Simulation summary

Crystal	Symmetry	Case	Functional	Remark	Result	expt.
FeCuSi	No. 63	at 4 GPa	PBEsol+DMFT	-	maximum PM-phase persistent d-shell moment 0.761 μB; highest instantaneous on-site magnetic moment of the d electrons 1.844 μB; quasiparticle mass enhancement 2.053	-
In$_{3}$Al$_{2}$BP$_{6}$	No. 156	-	OFR2	-	mean atomic volume 21.5 Å3/atom	-
In3GaP3As	Amm2	-	sX-LDA	-	calculated energy gap 0.52 eV	-
Ba$_{2}$SrCaTe$_{4}$	No. 10	-	DFT (PBEsol)	-	calculated smallest valence-to-conduction band gap at the same k-point 1.371 eV	-
Ag$_{2}$InAsS$_{4}$	No. 40	-	PET-MAD-S 1.6 (machine-learned potential)	-	mean atomic volume 24.4 Å3/atom	-
Ga$_{4}$AlInN$_{6}$	No. 65	+1.6% [001] uniaxial strain	HSE06 hybrid DFT	-	calculated smallest valence-to-conduction band gap at the same k-point 2.713 eV; E$_{strain}$ 1.897 meV/atom; uniaxial stress σ (positive in tension) 3.698 GPa	-
C$_{12}$H$_{8}$N$_{2}$O$_{4}$	No. 2	at 2 GPa	MS0	doubtful	direction-averaged hole mass m$_{h}$ (harmonic mean) 4.288 m0	-
Mg3Hg3Se2Te4	P3m1	-	r2SCAN meta-GGA	-	ΔE$_{f}$ -0.71 eV/atom	-
Rb$_{3}$CrTe$_{4}$	No. 217	-1.5% (001) biaxial strain	PBEsol+SOC	doubtful: the run may have ended in a false, metastable or unconverged electronic or spin state	largest atomic spin magnetic moment 1.632 μB	-
KCuMnCl6	P312	-	PBEsol+SOC	-	net magnetization 0.33 μB per atom	-
Mg$_{3}$Y$_{4}$Sn	No. 166	-	MS-PBEl	-	near-Fermi-level density of states (DOS, window half-width ≈ 0.2 eV) 0.701 states/eV per atom	-
LaCuN$_{3}$	No. 166	-	v2-sregTM	-	near-Fermi-level density of states (DOS, window half-width ≈ 0.4 eV) 0.708 states/eV per atom	-
V$_{2}$CrS$_{4}$Se$_{2}$	No. 156	-	vdW-DF-C09	-	near-Fermi-level density of states (DOS, window half-width ≈ 0.2 eV) 0.473 states/eV per atom; spin polarization around the Fermi energy -28.96 %; largest atomic spin magnetic moment 0.690 μB	-
Al$_{2}$TeSe	No. 187	-	PBEsol+D3(BJ)	-	calculated energy gap 0.97 eV	-
LiCd$_{2}$InTe$_{4}$	No. 121	-	HSE06 hybrid DFT	doubtful: it includes the strain energy of another functional's geometry	ΔE$_{f}$ -0.68 eV/atom	-
CaNbVO$_{6}$	No. 2	ordered, space group P$\bar{1}$, 67% unlike pairs	r2SCAN meta-GGA	-	mean atomic volume 13.0 Å3/atom	-
Lu$_{3}$Si$_{7}$	No. 65	-	DFT (PBEsol)	-	B$_{0}$ 95 GPa	-
TiPt$_{2}$SSe$_{5}$	No. 8	-	MGGAC	-	calculated smallest valence-to-conduction band gap at the same k-point 0.816 eV	-
LaAlSe$_{2}$	No. 8	at 3 GPa	HSE06 hybrid DFT	-	photon energy at which the absorption coefficient reaches 10 μm⁻¹ 1.671 eV; R at 589 nm 36.12 %; refractive index at 589 nm 3.836; extinction coefficient at 589 nm 0.797; refractive index at 193 nm 2.458; extinction coefficient at 193 nm 2.189	-
TiCrP	P-62m	+0.8% biaxial strain in the (0001) plane	HSEsol	-	near-Fermi-level density of states (DOS, window half-width ≈ 0.2 eV) 0.308 states/eV per atom; E$_{strain}$ 2.442 meV/atom; mean in-plane stress (negative in compression) 3.915 GPa	-
MgLa$_{3}$S	No. 47	-	r2SCAN+rVV10	doubtful: it includes the strain energy of another functional's geometry	ΔE$_{f}$ -0.88 eV/atom	-
Nb2WHfO8	Cmmm	-	r2SCAN meta-GGA	-	mean atomic volume 11.9 Å3/atom	-
VAu$_{4}$	No. 12	-	HSE12s	-	near-Fermi-level density of states (DOS, window half-width ≈ 0.4 eV) 0.237 states/eV per atom; largest atomic spin magnetic moment 2.589 μB	VAu4 (I4/m): ordered moment = 1 μB (for V, pulsed-field magnetization)
Mn$_{2}$IrCo$_{3}$Ga$_{2}$	No. 115	-	r2SCAN meta-GGA	-	a 4.103 angstrom; unit-cell parameter c 5.798 angstrom; density 10.52 g/cm^3; mean nearest-neighbour distance 2.492 angstrom	-
V$_{5}$CoSi$_{2}$	No. 115	-	optB86b-vdW	-	mean atomic volume 12.3 Å3/atom	-
U$_{3}$O$_{8}$	No. 63	-	HSE06 hybrid DFT	doubtful: it includes the strain energy of another functional's geometry	ΔE$_{f}$ -3.46 eV/atom	U3O8 (Amm2): formation enthalpy = -3575.9 kJ/mol (298 K)
C$_{8}$H$_{9}$FN$_{2}$O$_{3}$	No. 2	-	HSE03+SOC	-	calculated smallest valence-to-conduction band gap at the same k-point 4.013 eV	-
MnCoNiAu$_{6}$	No. 8	-	DFT (PBEsol)	-	mean atomic volume 15.3 Å3/atom	-
LuGe$_{3}$	No. 63	-	r2SCAN meta-GGA	-	near-Fermi-level density of states (DOS, window half-width ≈ 0.2 eV) 0.290 states/eV per atom; G$_{VRH}$ 61.60 GPa; VRH Young's modulus 148.4 GPa; isotropic Poisson ratio (VRH) 0.204; v$_{L}$ (polycrystal) 4.463 km/s; polycrystalline transverse sound velocity 2.721 km/s	-
CrSn2TaO8	Immm	-	DFT (PBEsol)	-	G$_{VRH}$ 96.89 GPa; VRH Young's modulus 251.9 GPa; largest atomic spin magnetic moment 2.465 μB; isotropic Poisson ratio (VRH) 0.300; v$_{L}$ (polycrystal) 6.852 km/s; polycrystalline transverse sound velocity 3.662 km/s	-
GdNiGa$_{4}$Ge$_{2}$	No. 166	-	DFT (PBEsol)	-	net magnetization 0.87 μB per atom	-
HfTi$_{3}$CrC$_{5}$	No. 160	-	PET-OMat-S (machine-learned potential)	-	ΔE$_{f}$ -0.66 eV/atom	-